DFT results

We ran PBEsol+D3 on rhombohedral ordered Cd0.6Hg0.4S in R3m and found that its volume is 24.5 Å³ per atom.
When A15 Nb3Ga is calculated with rSCAN, the volume is 17.1 Å³ per atom. In experiments on it, the volume is 17.21 Å³/atom (diffraction).
When monoclinic Rb2AgInBr4 in P2/m is calculated with PBEsol, the volume is 33.7 Å³ per atom.
We ran Stillinger-Weber (force field) on orthorhombic Hg4ZnS4Te in Imm2 and found that its volume is 25.4 Å³ per atom.
When trigonal Ta4Al2CN in P-3m1 is calculated with LDA, the volume is 13.7 Å³ per atom.
When monoclinic Hf2SnS4Se2 in Cm is calculated with LDA, the volume is 21.9 Å³ per atom.
When cadmoselite (CdSe) (-1% biaxial strain in the (11-20) plane) is calculated with vdW-DF2, the volume is 32.0 Å³ per atom. In experiments on unstrained CdSe (P63mc), the volume is 28.05 Å³/atom (diffraction).
When orthorhombic FrK4Br5 in Immm is calculated with PET-MAD-S 1.6+D3(BJ) (machine-learned potential), the volume is 38.6 Å³ per atom.
We ran r2SCAN+SOC on orthorhombic WMoN in Imma and found that its volume is 12.1 Å³ per atom.
When tetragonal TaNbRh4Al6 in I4/mmm is calculated with r2SCAN, the volume is 14.3 Å³ per atom.
When tetragonal InBi in P4_2/mnm is calculated with SCAN+rVV10, the volume is 39.5 Å³ per atom. As measured, InBi (P4/nmm) has a volume of 29.88 Å³/atom (diffraction).
When BClBrI in P21/m (at 3 GPa) is calculated with SCAN+rVV10, the volume is 25.9 Å³ per atom.
We ran vdW-DF-cx on cubic NbCo2Sn in Fm-3m and found that its volume is 14.4 Å³ per atom. As measured, NbCo2Sn (Fm-3m) has a volume of 14.56 Å³/atom (diffraction).
When Ca2MgNSb in P4/mmm is calculated with LDA, the volume is 19.5 Å³ per atom.
When tetragonal Al2NP in P-4m2 is calculated with LDA, the volume is 14.5 Å³ per atom.
We ran HSE06 on Ta3S in Pm-3n and found that its volume is 16.3 Å³ per atom.
When cubic Sr3GeO5 in P-43m is calculated with PET-OMat-S (machine-learned potential), the volume is 17.1 Å³ per atom.
When B3 BeS (at 3 GPa) is calculated with r2SCAN, the volume is 14.0 Å³ per atom.
We ran r2SCAN+D3(BJ) on Sb2Se2Te in R3m (-2% uniaxial strain along [0001]) and found that its volume is 28.5 Å³ per atom. Experiment gives unstrained Sb2Se2Te (R3m) a volume of 28.79 Å³/atom (diffraction).
When cubic Cr2Co in Fd-3m (-0.5% biaxial strain in the (111) plane) is calculated with HSE06, the volume is 10.9 Å³ per atom.
When rock-salt NaBr in Fm-3m (at 1.5 GPa) is calculated with PET-OMat-S+D3(BJ) (machine-learned potential), the volume is 24.3 Å³ per atom. When NaBr (Fm-3m) at ambient pressure is measured, the volume is 26.64 Å³/atom (diffraction).
We ran r2SCAN+D3(BJ) on monoclinic Al2Te3 in Cc and found that its volume is 31.7 Å³ per atom.
When tetragonal Rb2SBr4 in I4/mmm is calculated with r2SCAN+SOC, the volume is 37.8 Å³ per atom.
When cubic Tl3TaTe4 in I-43m is calculated with WC, the volume is 34.0 Å³ per atom.
We ran r2SCAN on orthorhombic La2Ag3AuSi4 in C222 (at 1.5 GPa) and found that its volume is 19.4 Å³ per atom.
When hexagonal ordered Ti0.75Zr0.25 in P-6m2 is calculated with HSE06, the volume is 18.7 Å³ per atom.
We ran HSE06 on orthorhombic Al4NAs3 in Amm2 and found that its volume is 19.2 Å³ per atom.
We ran HSE06+D3(BJ) on trigonal Zr3S5Te in P3m1 and found that its volume is 22.5 Å³ per atom.
When monoclinic Pd5AuAg2 in P2/m is calculated with HISS, the volume is 15.9 Å³ per atom.
When tetragonal ordered Cd0.75Zn0.25Te in P-4m2 is calculated with BLYP, the volume is 37.4 Å³ per atom.
When tetragonal RbInF2Cl2 in P4/mmm is calculated with PBEsol, the volume is 24.1 Å³ per atom.
When orthorhombic Ba2CuPdSn6 in Amm2 is calculated with PET-MAD-S 1.6 (machine-learned potential), the volume is 27.1 Å³ per atom.